DFT results

| Crystal | Symmetry | System | Method | Remark | Result | lab value |
|---|---|---|---|---|---|---|
| Nb3Al5 | Pmmm, #47 | - | PET-OMAD-S (machine-learned potential) | - | formation energy -0.33 eV atom⁻¹ | - |
| LiGaS2 (lithium gallium sulfide) | P3m1, #156 | - | PBE | - | formation energy -0.92 eV atom⁻¹ | - |
| Fe3CoPt4Ni4 | Pmm2 | - | r2SCAN | doubtful: it includes the strain energy of another functional's geometry | formation energy -0.22 eV atom⁻¹ | - |
| Nb2SnO6 | P-3m1, #164 | at 6 GPa | PET-MAD-S 1.6 (machine-learned potential) | - | atomic volume 11.0 Å^3/atom | Nb2SnO6 (C2/c) at ambient pressure: volume 12.87 Å³/atom (diffraction) |
| 3R-gallium(II) selenide | - | +1% biaxial strain in the (0001) plane | PBE+D3 | - | theoretical lowest direct band-gap energy E_dir 0.493 eV | unstrained GaSe (R3m): band gap 2.1 eV (Photoluminescence) |
| cubic perovskite potassium nickel trifluoride | Pm-3m, #221 | +1.5% biaxial strain in the (001) plane | PBE | not the ground state | atomic volume 13.8 Å^3/atom | - |
| Zr3Ta3C4 | P3m1, #156 | - | PBEsol | - | formation energy -0.55 eV atom⁻¹ | - |
| Na2Co3F8 | R-3m, #166 | - | rev-vdW-DF2 | - | theoretical density 3.666 g cm⁻³; nearest-neighbor distance averaged over all atoms 2.077 Å; unit-cell parameter a 6.150 Å; lattice parameter c 15.54 Å; mean Na-site bond distance (CN = 3) 2.260 Å | - |
| Zn2SiGeP4 | Pc, #7 | +3.6% biaxial strain in the (010) plane | RPBE | - | theoretical lowest direct band-gap energy E_dir 1.109 eV | - |
| BaSr2O3 | P-3m1, #164 | -1% uniaxial strain along [0001] | PBEsol | - | E(ε) − E(0) 0.750 meV atom⁻¹; σ (uniaxial, tension positive) -1.192 GPa | - |
| La2TaNbO8 | C2, #5 | - | MACE-MPA-0 (machine-learned potential) | - | compression modulus 112 GPa | - |
| TaSnSe4 | P-3m1 | +1.5% biaxial strain in the (0001) plane | PBE+D3(BJ) | - | relative change in the (0001) interplanar spacing -0.959 % | - |